Simulation summary

According to PBEsol, a neutral tellurium vacancy defect (Vac_Te) in PbCdSeTe (R3m) (+3% biaxial strain in the (0001) plane of the ordered structure, 28-atom supercell, referenced to the pure elements) has a formation enthalpy of 1.77 eV. At the PBE level, CsCdBr3 (P63/mmc) shows a volume of 37.5 Å^3/atom. Experiment gives CsCdBr3 (P63mc) a volume of 34.87 Å³/atom (293 K, diffraction). At the MACE-MPA-0 (machine-learned potential) level, a neutral C vacancy in tetragonal LaC2 (I4/mmm) (24-atom cell, La-rich) shows a formation enthalpy of 1.19 eV. At the PBEsol level, an anti-K2NiF4-type Ca4As2O(1 0 0) slab (film 6.7 angstroms in thickness) shows an average nearest-neighbor distance of 2.547 Å, a z_max − z_min of the slab's atomic positions of 4.949 Å and a shortest interatomic contact of 2.250 Å.